DFT results

1. tetragonal TaAsO<sub>5</sub> in P4/nmm, ε_[110] = -2.4%, uniaxial: DSH calculated band-gap energy 6.96 eV
2. monoclinic Al<sub>4</sub>Se<sub>3</sub>O<sub>2</sub> in C2/m: HSE06 calculated band-gap energy 0.00 eV
3. stannite SnHgCu<sub>2</sub>Te<sub>4</sub>, applied [110]–[001] shear of +2.25%: HSEsol calculated band-gap energy 0.27 eV
4. rhombohedral Mo<sub>3</sub>NbTi in R3m: OFR2 calculated band-gap energy 0.00 eV
5. Ru2ZnP in P4/mmm: HISS calculated band-gap energy 0.00 eV
6. orthorhombic ZnNiPdCa<sub>2</sub> in Imm2, pressure: 5 GPa: HSE12 calculated band-gap energy 0.00 eV
7. Zn2SSe in Cm: rev-vdW-DF2 calculated band-gap energy 1.41 eV
8. tetragonal BeCa<sub>3</sub>N<sub>2</sub>O in P4/mmm: PBE0+SOC calculated band-gap energy 2.97 eV
9. Ba2CaNbO6 in C2/m: PBEsol calculated band-gap energy 0.00 eV
10. tetragonal B<sub>2</sub>NP in P-4m2, (110) biaxial strain, ε = -1.5%: evGW0@r2SCAN calculated band-gap energy 2.19 eV
11. monoclinic In<sub>2</sub>Au<sub>2</sub>Se<sub>3</sub>S in Pm: DSH calculated band-gap energy 2.69 eV
12. rhombohedral BaB<sub>2</sub>PbO<sub>6</sub> in R-3, (10-10) biaxial strain, ε = +2%: DD-r2SCANH calculated band-gap energy 4.66 eV
13. YZnGa3 in I4mm: HSE06 calculated band-gap energy 0.00 eV
14. monoclinic CdTlNaSe<sub>2</sub> in C2/m: PBEsol calculated band-gap energy 0.89 eV
15. HfNbCu2Si4 in P4mm, on the lattice of TiNbCu2Si4: HSE06 calculated band-gap energy 0.00 eV
16. hexagonal AgBaP in P6<sub>3</sub>/mmc: PBEsol+D3(BJ) calculated band-gap energy 0.00 eV
17. orthorhombic IrCuGeS<sub>4</sub> in Imma: HSE06 calculated band-gap energy 1.36 eV
18. BaIn2O4 in Fd-3m: DSH calculated band-gap energy 4.29 eV; vs measured: BaIn2O4 (monoclinic, P21/c): band gap 2.8 eV (powder, diffuse reflectance)
19. CdZn3Te4 in P-4m2, +1.6% biaxial strain in the (001) plane, other dimensions held: HSE06 calculated band-gap energy 1.85 eV
20. trigonal WTi<sub>5</sub>C<sub>3</sub> in P3m1: HSE06 calculated band-gap energy 0.00 eV
21. trigonal Bi<sub>2</sub>O<sub>2</sub>S (bismuth oxysulfide) in P-3m1: DD-RSH-CAM calculated band-gap energy 2.43 eV
22. Ru2W2CN in I-4m2: r2SCAN calculated band-gap energy 0.00 eV
23. tetragonal YMgNO in P4/mmm: HSE12s calculated band-gap energy 2.34 eV
24. tetragonal RbCs<sub>3</sub>Te<sub>2</sub> in P-4m2, pressure: 0.5 GPa: mBEEF calculated band-gap energy 2.37 eV
25. rhombohedral MoNbCN in R3m: PBEsol+DMFT calculated band-gap energy 0.00 eV
26. trigonal Y<sub>2</sub>InSc<sub>3</sub>N<sub>6</sub> in P3m1: HSE06 calculated band-gap energy 1.38 eV
27. tetragonal SnSi<sub>2</sub>Ge<sub>3</sub> in I-4m2, ε_[001] = -2%, uniaxial: r2SCAN-L calculated band-gap energy 0.36 eV
28. orthorhombic ZnBeSeTe in Pmm2, ε_[001] = +2.4%, uniaxial: DD-r2SCANH (remark: doubtful: the step to a band edge, which was taken from another method's bands, may not hold here) calculated band-gap energy 2.59 eV
29. As4S5 in P21/m: PBE0-1/3 calculated band-gap energy 3.77 eV
30. tetragonal InPtRhHf in I-4m2: HSE12s calculated band-gap energy 0.00 eV
31. antifluorite potassium sulfide, ε_[111] = +1%, uniaxial: LDA calculated band-gap energy 2.15 eV
32. tetragonal In<sub>2</sub>SeI<sub>4</sub> in I4/mmm: HSE06 calculated band-gap energy 1.54 eV